Q: What does r2SCAN give for HfO$_{2}$ (Pca2$_{1}$, No. 29) (ε = -4.5% along [001], all other strain components zero)?
A: The mean distance to the nearest neighbour is 2.038 Å, the shortest distance from O to its first shell of neighbours is 2.013 Å and the longest distance from O to its first shell of neighbours is 2.184 Å.

Task: estimate the LDA result for ZnPbP2 (I-42d) (+2% biaxial strain in the (001) plane).
Answer: volume 23.0 Å³/atom

Task: estimate the PET-MAD-S 1.6 (machine-learned potential) result for CsYTe2 (P63/mmc).
Answer: bulk modulus 29 GPa

Q: What does PBEsol give for HfIr$_{2}$Zn (P4/mmm, No. 123)?
A: The bulk modulus is 233 GPa.

Task: estimate the B1WC result for Cd$_{2}$Hg$_{3}$Zn$_{3}$Se$_{8}$ (P3m1, No. 156).
Answer: theoretical band gap 0.65 eV

Task: estimate the RPA@r²SCAN result for CsIrS2 (P-3m1).
Answer: energy of formation -0.84 eV/atom

Task: estimate the r²SCAN+D3(BJ) result for ZnS (P63mc) (+2% biaxial strain in the (0001) plane).
Answer: volume 19.8 Å³/atom
As measured, unstrained ZnS (16-layer polytype, P63mc) has a volume of 19.78 Å³/atom (diffraction).

Q: What does GW (G₀W₀@r²SCAN) give for SnF2 (C2/m)?
A: The theoretical band gap is 3.64 eV.

Task: estimate the r2SCAN result for InAl$_{3}$O$_{6}$ (R-3, No. 148).
Answer: theoretical band gap 4.56 eV

Task: estimate the r²SCAN+D3(BJ) result for In2GaTeSe2 (P3m1) (-0.8% uniaxial strain along [11-20]).
Answer: volume 29.7 Å³/atom

Task: estimate the MS-B86bl result for Be$_{3}$Cd$_{5}$S$_{8}$ (R3m, No. 160).
Answer: mean electron mass 0.23 m_e

Q: What does PBEsol give for Cr$_{3}$N (P-6m2, No. 187)?
A: The density of states within about 0.2 eV of the Fermi level is 1.368 states/eV per atom, the mean Fermi velocity is 1.914 10⁵ m/s, the spin polarisation near the Fermi level is -3.54 % and the largest spin moment on one atom is 0.223 μB.

Q: What does r2SCAN give for Mg$_{3}$ZnO$_{4}$ (P3m1, No. 156) (ε = +2% along [0001], all other strain components zero)?
A: The mean distance to the nearest neighbour is 1.982 Å, the shortest distance from O to its first shell of neighbours is 1.972 Å and the longest distance from O to its first shell of neighbours is 2.002 Å.

Q: What does PBEsol give for AgCuAl$_{2}$O$_{4}$ (P-6m2, No. 187)?
A: The lowest optical phonon at the zone centre (negative if imaginary) is 63.21 cm⁻¹, the mean electronic relative permittivity is 5.831, the long-wavelength refractive index (mean over directions) is 2.415 and the birefringence (extraordinary less ordinary index) is -0.245.

Task: estimate the PET-OMAD-S (machine-learned potential) result for W2Nb (Cmcm) (-1.2% biaxial strain in the (100) plane).
Answer: volume 16.1 Å³/atom

Q: What does r2SCAN give for Ag$_{2}$InGaSeTe$_{3}$ (P1, No. 1) (4 GPa) (remark: doubtful: this method may have relaxed the cell to another structure than the given one)?
A: The theoretical band gap is 1.02 eV.

Task: estimate the PBEsol result for Si$_{4}$C$_{3}$Ge (P-43m, No. 215).
Answer: volume 12.6 Å³/atom

Task: estimate the MACE-MPA-0 (machine-learned potential) result for Au$_{6}$Sn$_{2}$BiSb$_{3}$ (Amm2, No. 38).
Answer: volume 24.5 Å³/atom

Q: What does PBEsol+D3(BJ) give for Si5C3 (Amm2) (at 4 GPa)?
A: The theoretical band gap is 0.00 eV.

Task: estimate the PET-OMat-S (machine-learned potential) result for wakefieldite (YVO$_{4}$).
Answer: mean lattice thermal conductivity at 300 K 7.014 W/(m K), lattice thermal conductivity across the c axis at 300 K 5.860 W/(m K), lattice thermal conductivity along the c axis at 300 K 9.321 W/(m K) and mean lattice thermal conductivity at 300 K with a single isotope of each element 7.025 W/(m K)
In experiments on it, the thermal conductivity is 7 W/(m K) (single crystal, along a, undoped, approximate literature average), the thermal conductivity is 8.9 W/(m K) (in the basal plane, 295 K, quasi-one-dimensional flash method) and the thermal conductivity is 9.5 W/(m K) (single crystal, along c, undoped, approximate literature average).

Q: What does mTASK give for Ge$_{3}$Sn$_{5}$ (R3m, No. 160)?
A: The density of states within about 0.2 eV of the Fermi level is 0.075 states/eV per atom.

Q: What does HSE06 give for Zr4GeSi (I422) (-4.5% biaxial strain in the (100) plane)?
A: The lowest optical phonon at the zone centre (negative if imaginary) is 136.0 cm⁻¹.

Task: estimate the LDA result for CrMo2Os6Si3 (Immm).
Answer: density of states within about 0.4 eV of the Fermi level 0.898 states/eV per atom

Q: What does DD-RSH-CAM give for InAl$_{3}$As$_{4}$ (I-42m, No. 121)?
A: The theoretical smallest direct gap is 2.099 eV.